Calculated properties

According to PBE0@PBE, trigonal Cd4SeTe3 (P3m1) has a computed band gap of 1.67 eV.
At the MACE-MPA-0 (machine-learned potential) level, tetragonal CuGdLaO4 (I4mm) (biaxially strained by -0.75% in the (001) plane) shows a ΔE vs. the undeformed cell of 1.596 meV per atom and a direction-averaged in-plane stress σip (positive for tension) of -2.492 GPa.
According to PW91, rhombohedral Zr2Hf3C2N3 (R3m) (biaxially strained by +1.6% in the (0001) plane) has a DOS within ~0.2 eV of EF of 0.244 states/eV per atom, a ΔE vs. the undeformed cell of 9.871 meV per atom and a direction-averaged in-plane stress σip (positive for tension) of 7.804 GPa.
According to PBE, tetragonal Co10La4PrP10 (I4/mmm) has an enthalpy of formation of -1.01 eV/atom.
At the PBE level, KNbO2S (P4mm) (+4.5% biaxial strain in the (001) plane) shows a V/N of 19.4 Å3/atom.
At the PBEsol level, 2H-silicon carbide (P6_3mc) (+2% equibiaxial strain in (0001), other strain components zero) shows a static dielectric constant of 10.9. Experimentally, unstrained SiC (phase not stated) has a static permittivity of 9.7 (298 K).
According to AM05, L12 CdPt3 (remark: doubtful) has an average vF of 3.876 10⁵ m/s.
According to PBEsol, trigonal Mo2WTaN4 (P3m1) has an enthalpy of formation of -0.72 eV/atom.
At the PET-OMat-S (machine-learned potential) level, tetragonal Co2GeSi (P4/mmm) (using the Ru2GeSi cell parameters) shows a lowest zone-center optical phonon frequency (negative if imaginary) of 72.27 cm-1.
According to PBE+D3(BJ), monoclinic AuTeI (P2_1/c) (biaxially strained by -1.5% in the (010) plane) has a V/N of 31.3 Å3/atom. Measurements on unstrained AuTeI (P21/c) find a volume of 32.36 Å³/atom (diffraction).
At the SevenNet-0 (machine-learned potential) level, monoclinic Cd10SSe9 (Cm) (sheared by +1.5% between the [010] and [100] axes) shows a ΔE vs. the undeformed cell of 0.310 meV per atom and a shear stress τ of 0.224 GPa.
According to GFN1-xTB (tight binding), orthorhombic Al4PAs3 (Pmm2) has a Debye temperature from elastic constants of 352.8 K.
At the MS2 level, tetragonal Zr2N2O (I4/mmm) (pressurized to 4.5 GPa) shows a computed direct band gap of 2.295 eV.
At the PBE level, hexagonal AlTa (P-6m2) shows an enthalpy of formation of -0.19 eV/atom. In experiments on AlTa (phase not stated), the formation enthalpy is -19.2 kcal/mol (298 K).
According to MACE-MPA-0 (machine-learned potential), rhombohedral Nb2Ta2C3Si (R3m) (under uniaxial strain of -0.75% in the [0001] direction) has a V/N of 12.7 Å3/atom.
At the rVV10 level, trigonal Ge2Y2Te5 (P-3m1) (biaxially strained by +1.5% in the (0001) plane) shows an a-axis lattice constant of 4.430 Å, a lattice constant c of 17.36 Å, a mass density of 5.409 g/cm3, a mean nearest-neighbour (NN) spacing of 3.047 Å, a distance from yttrium to the closest atom in its first coordination shell of 3.005 Å and a maximum first-shell Y–neighbour separation r_max of 3.265 Å.
According to MACE-MPA-0 (machine-learned potential), rhombohedral HgMgSeTe (R3m) has a lowest zone-center optical phonon frequency (negative if imaginary) of 38.47 cm-1.
At the PBE+U level, LiMnSi2O6 (C2/c) shows a V/N of 10.9 Å3/atom.
At the PBEsol level, rhombohedral Ge4Si3 (R3m) (biaxially strained by -1.2% in the (0001) plane) shows a perpendicular strain ε⊥ along the (0001) normal of 0.503 %.
According to MS2, trigonal TaGeSi (P3_212) (remark: doubtful: it includes the strain energy of another functional's geometry) has an enthalpy of formation of -0.33 eV/atom.
At the PBEsol level, rhombohedral Na2ClBr (R-3m) (biaxially strained by -1% in the (10-10) plane) shows a computed direct band gap of 4.056 eV.
According to PBE0, tetragonal Hg5S4Se (I-4m2) has a computed band gap of 0.51 eV.
At the PBE level, tetragonal TeSO6 (I4/mmm) (pressurized to 7.5 GPa) shows a computed band gap of 0.00 eV.
According to PBEsol, monoclinic CrMo3N4 (C2/m) (pressurized to 10 GPa) has a V/N of 9.1 Å3/atom.